{"formula": "CuF6Nb", "sg": "R-3", "xc": "B3LYP", "calculated min. direct gap [eV]": 2.70, "ρ [g/cm^3]": 3.11}
{"formula": "AsBaKPt", "sg": "Pnma", "xc": "r²SCAN", "ρ [g/cm^3]": 6.75, "energy above the lowest-energy combination of other phases [meV per atom]": 45, "cohesive energy [eV per atom]": 3.71, "electronic density of states at the Fermi level N(EF) [per eV per atom]": 0.12}
{"formula": "Pd2MnGe", "sg": "P63/mmc", "xc": "r²SCAN", "maximum on-site magnetic moment [μB]": 4.28, "spontaneous magnetization [T]": 0.00, "modulus of the electron spin polarization P(EF) [%]": 0.0, "energy of the lowest non-ferromagnetic order relative to the ferromagnetic state [meV per magnetic atom]": -5, "experimental value": "Pd2MnGe (L21, Fm-3m): saturation moment per atom 0.8 μB (spontaneous magnetisation at 4.2 or 5 K)"}
{"formula": "Al2B2O7Sr", "sg": "R-3c", "xc": "HSE", "calculated min. direct gap [eV]": 6.42, "ρ [g/cm^3]": 2.73, "energy above the lowest-energy combination of other phases [meV per atom]": 3}
{"formula": "ZnTe", "sg": "F-43m", "xc": "r²SCAN+rVV10", "ρ [g/cm^3]": 5.70, "energy above the lowest-energy combination of other phases [meV per atom]": -363, "cohesive energy [eV per atom]": 2.63, "experimental value": "density 5.636 g/cm³ (300 K), cohesive energy 2.28 eV per atom (heats of formation)"}
{"formula": "AlCeGe", "sg": "I41md", "xc": "r²SCAN", "ρ [g/cm^3]": 5.86, "energy above the lowest-energy combination of other phases [meV per atom]": -69, "cohesive energy [eV per atom]": 4.55, "electronic density of states at the Fermi level N(EF) [per eV per atom]": 0.16}
{"formula": "Cu2HgS2", "sg": "Amm2", "xc": "r²SCAN", "ρ [g/cm^3]": 6.81, "energy above the lowest-energy combination of other phases [meV per atom]": 65, "cohesive energy [eV per atom]": 3.01}
{"formula": "Fe3Ga2Ge3", "sg": "P-4n2", "xc": "r²SCAN", "volume [Å³ per atom]": 13.9}
{"formula": "CeLuO6Pa", "sg": "Cmcm", "xc": "r²SCAN+U", "ρ [g/cm^3]": 9.23, "energy above the lowest-energy combination of other phases [meV per atom]": 3}
{"formula": "AlCu2GaTe4", "sg": "I-4", "xc": "HSE", "calculated E_gap [eV]": 1.57, "experimental value": "AlCu2GaTe4 (alloy, I-42d): band gap 1.45 eV (nanostructure)"}
{"formula": "CaIn4Pd", "sg": "Cmcm", "xc": "r²SCAN", "ρ [g/cm^3]": 7.10, "energy above the lowest-energy combination of other phases [meV per atom]": 11, "cohesive energy [eV per atom]": 3.16, "electronic density of states at the Fermi level N(EF) [per eV per atom]": 0.32}
{"formula": "Y2(CN2)3", "sg": "C2/m", "xc": "GGA-PBE", "magnetic moment [μB/atom]": 0.00}